DFT results

r2SCAN meta-GGA run on monoclinic Mo3ReS5Te2Se (No. 6) (remark: doubtful: it includes the strain energy of another functional's geometry) finished: formation enthalpy = -0.59 eV/atom
DFT (PBEsol) run on orthorhombic thorium phosphide ThP2 (No. 62) finished: formation enthalpy = -1.14 eV/atom
r2SCAN meta-GGA run on tetragonal silver palladium hydride Ag2PdH4 (No. 139) finished: formation enthalpy = 0.16 eV/atom
DFT (PBE) run on trigonal Cd2Hg4S3Te3 (No. 156) finished: formation enthalpy = -0.33 eV/atom
DFT (PBEsol) run on orthorhombic magnesium hafnium boride MgHfB4 (No. 47) finished: formation enthalpy = -0.57 eV/atom
PET-OMAD-S+D3(BJ) (machine-learned potential) run on rhombohedral In5P4Sb (No. 160) finished: formation enthalpy = -0.09 eV/atom
PET-OMat-S (machine-learned potential) run on NiAs-type CrSb finished: formation enthalpy = 0.11 eV/atom [expt.: formation enthalpy = -6 kJ/mol, or -0.031 eV per atom (give or take 0.028, at 298 K, by direct synthesis calorimetry)]
rev-vdW-DF2 run on MnNi2Cl6 (C2/m), sheet, 1 layer finished: formation enthalpy = -0.84 eV/atom